{"compound": "Ag2TlBSe4", "space_group": "I-4", "method": "r²SCAN", "remark": "without LO-TO splitting", "top optical phonon [cm-1]": 525}
{"compound": "Pb₃S₃SeSn", "space_group": "R3m, No. 160", "method": "PBEsol", "remark": "without LO-TO splitting", "top optical phonon [cm-1]": 228}
{"compound": "ordered Hg₀.₅Zn₀.₅SnS₂", "space_group": "C2/m, No. 12", "method": "SevenNet-l3i5 (machine-learned potential)", "remark": "without LO-TO splitting", "top optical phonon [cm-1]": 363}
{"compound": "ordered Ga₀.₇₅Al₀.₂₅P₀.₂₅As₀.₇₅", "space_group": "Pmm2, No. 25", "system": "uniaxial strain ∥ [010]: +1.5%", "method": "PBEsol", "remark": "without LO-TO splitting", "top optical phonon [cm-1]": 412}
{"compound": "chalcopyrite AgGaS₂", "space_group": "I4̄2d, No. 122", "system": "biaxially strained by -4.5% in the (001) plane, cell otherwise fixed", "method": "PBEsol", "remark": "without LO-TO splitting", "top optical phonon [cm-1]": 406, "experiment": "unstrained AgGaS2 (I-42d): highest zone-centre phonon = 368 cm⁻¹ (a transverse E mode)"}
{"compound": "AsGa₄N₃", "space_group": "Pmm2, No. 25", "method": "PBEsol", "remark": "without LO-TO splitting", "top optical phonon [cm-1]": 600}
{"compound": "half-Heusler TiPdSn", "space_group": "F-43m", "method": "PBEsol", "remark": "without LO-TO splitting", "top optical phonon [cm-1]": 221}
{"compound": "CuAu-ordered CuInS₂", "space_group": "P4̄m2, No. 115", "method": "HSE06", "remark": "without LO-TO splitting", "top optical phonon [cm-1]": 307, "experiment": "CuInS2 (I-42d): highest zone-centre phonon = 328 cm⁻¹ (infrared spectroscopy)"}
{"compound": "LaAu3Cu2", "space_group": "P6/mmm", "method": "MACE-MPA-0 (machine-learned potential)", "remark": "without LO-TO splitting", "top optical phonon [cm-1]": 200}
{"compound": "CV₂", "space_group": "P3̄m1, No. 164", "system": "under +3.6% shear between [0001] and [11̄00]", "method": "GFN1-xTB (tight binding)", "remark": "without LO-TO splitting", "top optical phonon [cm-1]": 430}
{"compound": "NaMgBN2", "space_group": "I-4m2", "method": "PET-OMAD-S (machine-learned potential)", "remark": "without LO-TO splitting", "top optical phonon [cm-1]": 1673}
{"compound": "NaCl-type BaO", "method": "PBEsol", "remark": "doubtful; without LO-TO splitting", "top optical phonon [cm-1]": 78, "experiment": "highest zone-centre phonon = 146 cm⁻¹ (infrared TO mode)"}
{"compound": "Ba2PdO4", "space_group": "Cmmm", "method": "LDA", "remark": "without LO-TO splitting", "top optical phonon [cm-1]": 501}
{"compound": "C₂HfW₂", "space_group": "Immm, No. 71", "method": "r²SCAN", "remark": "without LO-TO splitting", "top optical phonon [cm-1]": 681}
{"compound": "Ta2NbIr", "space_group": "Ama2", "method": "PBEsol", "remark": "without LO-TO splitting", "top optical phonon [cm-1]": 296}
{"compound": "Al₄C₄Si", "space_group": "P6₃mc, No. 186", "system": "uniaxial strain ∥ [11̄00]: +3%, transverse dimensions constant", "method": "HSE06", "remark": "without LO-TO splitting", "top optical phonon [cm-1]": 923}